{"formula": "MgZnSiGeO6", "sg": "R3", "case": "-0.5% uniaxial strain along [0001]", "xc": "DFT-PBE", "electron effective mass m* [m₀]": 0.33}
{"formula": "ordered AlP0.375As0.25Sb0.375", "sg": "#156", "xc": "PET-MAD-S 1.6 (machine-learned potential)", "bulk modulus B_0 [GPa]": 65}
{"formula": "ordered Ba0.5Sr0.5HfO3", "sg": "#38", "xc": "DFT-r2SCAN", "formation enthalpy [eV per atom]": -3.50}
{"formula": "Sr2VReO6", "sg": "Fm-3m", "xc": "DFT-PBEsol", "bulk modulus B_0 [GPa]": 196}
{"formula": "TaWCo6", "sg": "#187", "xc": "DFT-PBEsol", "cell volume per atom [A^3/atom]": 11.3}
{"formula": "NiAs-type MgTe", "sg": "P63/mmc", "xc": "DFT-PBEsol", "remark": "without LO-TO splitting", "highest Γ-point phonon frequency [cm⁻¹]": 306}
{"formula": "PbFCl-type barium hydride bromide", "xc": "DFT-PBE", "frequency of the lowest Γ-point optical mode (negative values denote imaginary frequencies) [cm⁻¹]": 68.04, "average ε_∞": 3.899, "n_∞ (orientational average)": 1.975, "birefringence n_∥ − n_⊥ relative to the optic axis": -0.010}
{"formula": "Zn2SO4", "sg": "P2/c", "case": "-1.5% biaxial strain in the (001) plane", "xc": "PBE+D3(BJ)", "cell volume per atom [A^3/atom]": 13.9}
{"formula": "BVCSi", "sg": "#160", "case": "with the lattice vectors of BVCGe", "xc": "PBE+D3(BJ)", "remark": "doubtful: the average over energy may be far from the value at the Fermi level itself, and can even change the other way", "electronic DOS in a window of about ±0.2 eV centered on the Fermi energy [states/eV per atom]": 0.573}
{"formula": "cubic perovskite potassium magnesium trifluoride", "case": "(001) in-plane biaxial strain of +3.6%, no out-of-plane cell relaxation", "xc": "GW (G₀W₀@PBE)", "calculated E_g [eV]": 10.56}
{"formula": "MgSnCd2S4", "sg": "C2/m", "case": "at 12 GPa", "xc": "SevenNet-l3i5 (machine-learned potential)", "cell volume per atom [A^3/atom]": 18.3}
{"formula": "ordered Ge0.3Si0.7", "sg": "#44", "case": "+1.5% isotropic strain within the (001) plane", "xc": "DFT-r2SCAN", "cell volume per atom [A^3/atom]": 21.2}
{"formula": "TiV3O8", "sg": "#10", "case": "pressure: 5 GPa", "xc": "vdW-DF-C09", "electronic DOS in a window of about ±0.4 eV centered on the Fermi energy [states/eV per atom]": 0.468, "spin polarization P close to the Fermi level [%]": 80.35, "max. atomic spin moment m_s [Bohr magnetons]": 1.145}
{"formula": "SnSi2CGe2", "sg": "#119", "case": "(001) in-plane biaxial strain of +1.6%, no out-of-plane cell relaxation", "xc": "DFT-PBEsol", "mean NN distance [Å]": 2.268, "shortest center-to-vertex distance in the C coordination polyhedron [Å]": 2.093, "largest C–ligand distance in the first coordination shell [Å]": 2.093}
{"formula": "InGa2P3", "sg": "#156", "xc": "DFT-PBE", "remark": "doubtful: it includes the strain energy of another functional's geometry", "formation enthalpy [eV per atom]": -0.31}
{"formula": "GdAu4Al8Si", "sg": "#139", "xc": "PBE+U", "a [Å]": 6.020, "unit-cell parameter c [Å]": 28.94, "experiment": "a = 5.979, c = 28.627 Å (X-ray diffraction)"}
{"formula": "CaVFeO4", "sg": "#62", "xc": "PBE+U", "formation enthalpy [eV per atom]": -2.51}
{"formula": "ordered Zr0.25Ti0.75O2", "sg": "#21", "xc": "DFT-PBEsol", "cell volume per atom [A^3/atom]": 12.1}
{"formula": "zinc metasilicate (ZnSiO3)", "sg": "#8", "case": "-2% isotropic strain within the (001) plane", "xc": "PBE+D4", "electron effective mass m* [m₀]": 0.32}
{"formula": "Cd2SSe", "sg": "P4/mmm", "xc": "PET-OMAD-S (machine-learned potential)", "formation enthalpy [eV per atom]": -0.49}
{"formula": "HgGeSeTe", "sg": "#123", "xc": "DFT (LDA)", "bulk modulus B_0 [GPa]": 68}
{"formula": "TiTaMo2", "sg": "#47", "xc": "EAM (force field)", "frequency of the lowest Γ-point optical mode (negative values denote imaginary frequencies) [cm⁻¹]": 112.8}
{"formula": "Ta2Nb3CN4", "sg": "#139", "xc": "DFT-PBEsol", "formation enthalpy [eV per atom]": -1.03}
{"formula": "MgCd5S3Se3", "sg": "#156", "xc": "DFT-r2SCAN", "crystallographic density D_x [g/cm³]": 4.763, "mean NN distance [Å]": 2.563, "a [Å]": 4.227, "unit-cell parameter c [Å]": 20.72, "average distance from the Cd site to its 4 nearest neighbors [Å]": 2.602}